DFT results

Within LDA, BiMgK in P4/nmm (8 GPa) is found to have a lowest optical phonon at the zone centre (negative if imaginary) of 59.13 cm⁻¹.
Within r2SCAN, GaAuMg in F-43m is found to have an energy of formation of -0.4 eV per atom.
NaSr2SbO in P4/mmm was studied in HSE06, where its calculated smallest direct gap equals 1.031 eV and its hole mass (harmonic mean over directions) equals 0.181 m_e.
NbNiTe in P3m1 was studied in rVV10, where its density of states within about 0.2 eV of the Fermi level equals 0.934 states/eV per atom, its mean Fermi velocity equals 2.518 10⁵ m/s, its shear modulus (Hill average) equals 24.61 GPa, its Young's modulus (Hill average) equals 67.95 GPa, its elastic constant C11 equals 169.8 GPa and its elastic constant C12 equals 92.59 GPa.
Within r2SCAN, AlNi2Nb in P6_3/mmc (remark: doubtful) is found to have a resistivity from phonons at 300 K (in the basal plane) of 64.76 μΩ cm, a resistivity from phonons at 300 K (along c) of 82.75 μΩ cm, an electron-phonon coupling constant λ of 0.518 and an electrons' mean free path at 300 K of 8.580 nm. In experiments on AlNi2Nb (Fm-3m), the electron–phonon coupling constant is 0.52 (by McMillan's formula, McMillan formula).
PdSrAs in Cmcm was studied in HSE06 (remark: doubtful), where its density of states within about 0.4 eV of the Fermi level equals 0.380 states/eV per atom.
Sc2GeO5 in Cmc2_1 was studied in r²SCAN+rVV10, where its volume equals 12 Å³ per atom. As measured, Sc2GeO5 (C2/c) has a volume of 12.69 Å³/atom (diffraction).
Within HSE06+D3(BJ), Sn3Se4Te2 in P3m1 is found to have an energy of formation of -0.3 eV per atom.
Within PBEsol, Al2NP in P3m1 (+0.8% biaxial strain in the (11-20) plane) is found to have an energy relative to the unstrained cell of 1.254 meV/atom and a mean in-plane stress, positive in tension of 1.824 GPa.
Within HSE06, Y2Sb in P4/nmm is found to have a bulk modulus of 65 GPa.
Within PET-OMAD-S (machine-learned potential), InGa5N6 in P3m1 is found to have an energy of formation of -0.5 eV per atom.
Al3P2As in I-4m2 ((001) plane strained biaxially by +1.5%) was studied in SCAN, where its energy relative to the unstrained cell equals 3.806 meV/atom and its mean in-plane stress, positive in tension equals 1.920 GPa.
ZnIrCa in Imma was studied in N12, where its volume equals 18 Å³ per atom.
Within SG4, AlGa2PTe3 in Cm is found to have an energy of formation of -0.3 eV per atom.
GePbSi3C4Sn in P1 was studied in HSE06, where its hole mass (harmonic mean over directions) equals 0.339 m_e.
chalcopyrite AlAgS2 (+2% strain along [001], no Poisson relaxation) was studied in PBEsol, where its lowest optical phonon at the zone centre (negative if imaginary) equals 39.28 cm⁻¹, its mean electronic relative permittivity equals 6.121, its long-wavelength refractive index (mean over directions) equals 2.474 and its birefringence (extraordinary less ordinary index) equals -0.051. As measured, unstrained AlAgS2 (chalcopyrite, I-42d) has a refractive index of 2.3.